Calculations on tetragonal Ba₂Ag₂CoO₂Se₂ in I4/mmm with r²SCAN yield a formation enthalpy of -1.49 eV per atom.
Calculations on monoclinic Li₂HfV₂O₅ in C2/m with r²SCAN yield a formation enthalpy of -2.71 eV per atom.
Calculations on U3Si in Cmcm with PBE yield a formation enthalpy of -0.04 eV per atom. In experiments on U3Si (I4/mcm), the formation enthalpy is -105 kJ/mol, or -0.271 eV per atom (at 298 K, by calorimetry).
Calculations on Tl2Be3S4 in C222 with r2SCAN+rVV10 yield a formation enthalpy of -0.87 eV per atom.
With r²SCAN, we obtain for tetragonal CaCd₂Ge₂ in I4/mmm a formation enthalpy of -0.28 eV per atom.
With r²SCAN, we obtain for Cs3Cr3Sn2Bi6Sb in Pm a formation enthalpy of -0.12 eV per atom.
With r2SCAN+rVV10, we obtain for KCrAs in P4/nmm a formation enthalpy of -0.42 eV per atom.
With r2SCAN+U, we obtain for SrLaMnO4 in I4mm a formation enthalpy of -3.03 eV per atom.
With PBE, we obtain for orthorhombic TlSnCl₃ in Pnma a formation enthalpy of -1.06 eV per atom.
With r²SCAN, we obtain for cubic Fe₇Rh₉ in Pm-3m a formation enthalpy of -0.17 eV per atom.
With r²SCAN, we obtain for tetragonal PbSbO₂I in P4/mmm a formation enthalpy of -1.14 eV per atom.
Calculations on hexagonal KSr₂Au₃Bi₃ in P6₃/mcm with r²SCAN yield a formation enthalpy of -0.69 eV per atom.
With r2SCAN+U, we obtain for monoclinic CrTi₂O₅ in C2/m a formation enthalpy of -2.93 eV per atom.
Calculations on monoclinic AlTiTaO₆ in P2 with r²SCAN yield a formation enthalpy of -3.23 eV per atom.
Calculations on β-PtO2 in Pnnm (no spin) with r²SCAN yield a formation enthalpy of -0.62 eV per atom. Experiment gives PtO2 (phase not stated) a formation enthalpy of -133.3 kJ/mol, or -0.4605 eV/atom.
With r2SCAN+U+rVV10, we obtain for tetragonal Cs₂MoCl₄ in P4/mmm a formation enthalpy of -1.77 eV per atom.
Calculations on monoclinic OsAsPo in P2₁/c with r²SCAN yield a formation enthalpy of -0.08 eV per atom.
Calculations on monoclinic CrTaO₄ in P2₁/c with r2SCAN+U yield a formation enthalpy of -2.86 eV per atom.
Calculations on NaTl2VS4 in I-42m with r²SCAN yield a formation enthalpy of -0.89 eV per atom.
Calculations on In2AlP3 in I-4m2 with HSE06 yield a formation enthalpy of -0.46 eV per atom.
Calculations on cubic LiMnCo₂ in Fm-3m with r2SCAN+rVV10 yield a formation enthalpy of 0.28 eV per atom.
With LAK, we obtain for orthorhombic KLi₂P in Pmmn a formation enthalpy of -0.65 eV per atom.
Calculations on monoclinic MgCoGa₂ in C2/m with r²SCAN yield a formation enthalpy of -0.02 eV per atom.
With r²SCAN, we obtain for rhombohedral PdAuGa₄ in R-3m a formation enthalpy of -0.34 eV per atom.